{"formula": "ordered Hf₀.₅Zr₀.₅W₂", "sg": "F4̄3m", "xc": "DFT (r2SCAN)", "near-Fermi-level density of states (DOS, window half-width ≈ 0.4 eV) [states/eV per atom]": 0.424}
{"formula": "ZrSnSe4", "sg": "P2/m", "case": "sheet, 1 layer", "xc": "rVV10", "near-Fermi-level density of states (DOS, window half-width ≈ 0.2 eV) [states/eV per atom]": 0.209}
{"formula": "SnC3Si8", "sg": "Cm", "xc": "DFT (PBEsol)", "near-Fermi-level density of states (DOS, window half-width ≈ 0.4 eV) [states/eV per atom]": 0.151}
{"formula": "Mn₂As (manganese arsenide)", "sg": "P4/nmm", "case": "(100) surface, 8.9 Å slab", "xc": "DFT (PBEsol)", "E_vac − EF [eV]": 4.11}
{"formula": "ZnAl2", "sg": "P-3m1", "case": "Cd substituting for Al (next to 12 Al), 1 in 16", "xc": "DFT (LDA)", "remark": "doubtful: it includes the strain energy of another functional's geometry", "energy of substitution [eV]": 0.51}
{"formula": "Pb₃BaS₂O₁₀", "sg": "Cm", "xc": "DFT (PBEsol)", "hole effective mass mh* harmonically averaged over directions [m_e]": 2.486}
{"formula": "RuRh intermetallic", "sg": "R3̄m", "case": "(112̄0) surface, 4.0 Å slab", "xc": "DFT (PBEsol)", "average nearest-neighbor distance [Å]": 2.494, "separation of the film's two opposite outermost atomic planes [Å]": 2.470, "shortest nearest-neighbor distance [Å]": 2.407}
{"formula": "In₅GaTe₆ (indium gallium telluride)", "case": "nanosheet", "xc": "DFT (PBEsol)", "calculated band gap Eg [eV]": 1.49}
{"formula": "TiTaC (titanium tantalum carbide)", "case": "(112̄0) thin film, thickness of about 9 Å, with substitution of the outermost Ta by V", "xc": "DFT (PBE)", "calculated band gap Eg [eV]": 0.00}
{"formula": "ZrHfCN", "sg": "P4/mmm", "xc": "DFT (PBEsol)", "near-Fermi-level density of states (DOS, window half-width ≈ 0.2 eV) [states/eV per atom]": 0.234, "mean carrier speed at the Fermi energy [10⁵ m/s]": 8.526}
{"formula": "alpha-Al₂O₃", "sg": "R3̄c", "measured": "formation enthalpy -1674 kJ/mol (Cr2O3 type, 298 K)", "xc": "PBEsol+D3(BJ)", "ΔHf [eV atom⁻¹]": -3.28}
{"formula": "LiCl (lithium chloride)", "sg": "Immm", "case": "neutral interstitial Li, 32-atom simulation cell, +1.6% equibiaxial strain parallel to (110)", "measured": "undoped LiCl (Fm-3m): optical gap 8.6 eV (lowest absorption peak)", "xc": "TPSS", "calculated widest DOS gap near the Fermi level EF [eV]": 5.392, "calculated electronic gap between occupied and empty levels [eV]": 0.788}
{"formula": "HfZrN2", "sg": "P-6m2", "case": "(11-20) surface, 9.4 Å film", "xc": "DFT (PBE)", "E_vac − EF [eV]": 3.17}
{"formula": "SnHf₃Se₂S₆", "case": "nanosheet", "xc": "PET-OMat-S (machine-learned potential)", "average two-dimensional elastic modulus E2D [N/m]": 62.67}
{"formula": "Tl", "case": "(0001) thin film, thickness of about 14 Å, with substitution of the outermost Tl by Al", "xc": "DFT (PBE)", "average nearest-neighbor distance [Å]": 3.166, "vertical distance between the top and bottom atoms [Å]": 10.08, "substituent–host nearest-neighbor distance in the film [Å]": 3.092}
{"formula": "(100) Y₂Si₃N₄O₃ melilite surface", "case": "3.8 Å slab", "xc": "DFT (PBEsol)", "calculated band gap Eg [eV]": 2.58}
{"formula": "RhCo₄ intermetallic", "sg": "I4/m", "xc": "DFT (PBEsol)", "ΔHf [eV atom⁻¹]": 0.06}
{"formula": "SiGe5N8", "sg": "Pm", "case": "neutral N vacancy (site 3 of 8), 28-atom cell", "xc": "DFT (PBEsol)", "remark": "doubtful", "net magnetic moment of the simulation cell (spin only) [Bohr magnetons]": 0.374, "maximum spin magnetic moment on a single atom [Bohr magnetons]": 0.053}
{"formula": "(112̄0) ordered CdS₀.₈Se₀.₂ surface", "sg": "R3m", "case": "8.3 Å slab", "xc": "DFT (r2SCAN)", "calculated minimum direct band gap [eV]": 2.021}
{"formula": "(100) ordered Ta₀.₈Nb₀.₂C surface", "sg": "C2/m", "case": "9.1 Å slab", "xc": "DFT (r2SCAN)", "near-Fermi-level density of states (DOS, window half-width ≈ 0.2 eV) [states/eV per atom]": 0.257}
{"formula": "Li₈H₆O₆BrCl", "sg": "Pm", "xc": "SevenNet-0 (machine-learned potential)", "atomic volume [Å^3/atom]": 12.0}
{"formula": "HfZrTi₂O₈ (hafnium zirconium titanium oxide)", "sg": "Pm", "xc": "MACE-MPA-0+D3(BJ) (machine-learned potential)", "bulk modulus K [GPa]": 46}
{"formula": "Nb₂WMo₂ intermetallic", "sg": "R3̄m", "xc": "PET-MAD-S 1.6 (machine-learned potential)", "atomic volume [Å^3/atom]": 16.7}
{"formula": "Cd₂MgS₃ (cadmium magnesium sulfide)", "sg": "P3m1", "case": "(112̄0) surface, 8.2 Å slab", "xc": "HSE06@PBE", "ionization potential (IP) [eV]": 6.85}
{"formula": "MoSTe", "sg": "P3̄m1", "case": "Bi substitutional on Te, 1 of 8 replaced", "xc": "PET-MAD-S 1.6+D3(BJ) (machine-learned potential)", "energy of substitution [eV]": 0.78}
{"formula": "InP (indium phosphide)", "case": "(101̄0) thin film, thickness of about 10 Å, with substitution of the outermost P by Sb", "xc": "DFT (LDA)", "calculated band gap Eg [eV]": 0.00}
{"formula": "(111) bcc Fe surface", "case": "4.8 Å slab", "measured": "Fe (Im-3m): mean surface energy 2.17 J/m²", "xc": "EAM (force field)", "γ_surf [J/m^2]": 2.64}
{"formula": "IrPd₂NiGe₂ (iridium palladium nickel germanide)", "sg": "P4̄m2", "case": "(001) surface, 19.1 Å slab", "xc": "DFT (PBE)", "E_vac − EF [eV]": 4.62}
{"formula": "Ge2BiSbTe5", "sg": "Cm", "case": "(010) surface, 9.3 Å film", "xc": "HSE06@PBE", "remark": "doubtful: differences from other cells or methods may come from unequal k-meshes, smearings or other settings", "calculated minimum direct band gap [eV]": 0.488}
{"formula": "NbWSe4", "sg": "C2/m", "case": "sheet, 1 layer", "xc": "rev-vdW-DF2", "near-Fermi-level density of states (DOS, window half-width ≈ 0.2 eV) [states/eV per atom]": 0.594}
{"formula": "MgO (magnesium oxide)", "case": "neutral vacant Mg site, supercell of 32 atoms, under oxygen-rich conditions", "xc": "DFT (LDA)", "remark": "doubtful: it includes the strain energy of another functional's geometry", "formation enthalpy [eV]": 3.12}
{"formula": "YSb₂O₄Br", "sg": "P4/mmm", "xc": "DFT (PBEsol)", "unit-cell edge length a [Å]": 3.778, "lattice constant c [Å]": 8.887, "theoretical density [g/cm^3]": 6.235, "average nearest-neighbor distance [Å]": 2.331, "mean bond length at the Sb site for 4-fold coordination [Å]": 2.160}